{"compound": "geikielite (magnesium titanium trioxide)", "system": "-4.5% uniaxial strain along [0001]", "method": "rigid-ion Morse (force field)", "mean atomic volume [Å3/atom]": 10.3, "experiment": "unstrained MgTiO3 (R-3): volume = 10.25 Å³/atom (diffraction)"}
{"compound": "ScAlN2", "space_group": "P-3m1", "method": "DFT-PBEsol", "E_form [eV/atom]": -1.67}
{"compound": "In2BrCl", "space_group": "Pm", "method": "DFT-HSE06", "mean atomic volume [Å3/atom]": 32.5}
{"compound": "Hg2IrCu3", "space_group": "R-3m", "method": "DFT (LDA)", "mean density of states in a window of roughly ±0.4 eV centred on EF [states/eV per atom]": 0.421}
{"compound": "α-magnesium dihydride", "space_group": "P42/mnm", "method": "DFT-PBEsol", "VRH shear modulus G [GPa]": 32.90, "modulus of elasticity (Hill average) [GPa]": 81.57, "C11 [GPa]": 69.27, "C12 [GPa]": 41.49, "C13 [GPa]": 31.61}
{"compound": "monoclinic Pt3Sn4", "space_group": "C2/m", "method": "DFT-HSE06", "calculated energy gap [eV]": 0.00}
{"compound": "Heusler MnCo2Ge", "system": "at 10 GPa", "method": "DFT-r2SCAN", "remark": "without LO-TO splitting", "top zone-centre optical mode [1/cm]": 305}
{"compound": "orthorhombic Cd2Hg2SSeTe2", "space_group": "Cmm2", "method": "DFT-PBEsol", "mean atomic volume [Å3/atom]": 30.4}